Computed values

| crystal | symmetry | case | theory | remark | result | measured |
|---|---|---|---|---|---|---|
| PtK2C2 | No. 164 | - | DFT-PBEsol | without LO-TO splitting | top zone-centre optical mode 1811 cm-1 | highest zone-centre phonon 1840 cm⁻¹ (powder, Raman) |
| Cu2Cs2Cl3Br3 | No. 8 | +1.6% uniaxial strain along [010], other dimensions held | DFT-PBEsol | doubtful | magnetic moment 0.20 μB/atom | - |
| AlPd3Ti2Cl2 | No. 119 | - | DFT (LDA) | - | mean atomic volume 17.4 A^3/atom | - |
| Zn3CdSe3Te | No. 25 | - | DFT-PBE | - | lattice parameter a 4.213 angstrom; lattice parameter b 4.214 angstrom; lattice parameter c 11.96 angstrom; density ρ 5.266 g/cm³; average nearest-neighbor distance 2.548 angstrom; d_min(Se–first shell) 2.507 angstrom | - |
| Ni3PtPd3Fe | No. 115 | - | DFT-PBE | - | mean atomic volume 13.4 A^3/atom | - |
| SnCs4S4 | No. 215 | - | PET-MAD-S 1.6 (machine-learned potential) | without LO-TO splitting | top zone-centre optical mode 318 cm-1 | - |
| PtRu9 | No. 187 | at 3 GPa | DFT-r2SCAN | - | lattice parameter a 2.703 angstrom; lattice parameter c 21.43 angstrom; density ρ 13.53 g/cm³; average nearest-neighbor distance 2.620 angstrom; d_min(Ru–first shell) 2.586 angstrom; distance from Ru to its farthest first-shell neighbor 2.765 angstrom | - |
| Ge3N4 | No. 220 | +2.4% uniaxial strain along [110], other dimensions held | HSE06@PBE | - | calculated energy gap 2.94 eV | - |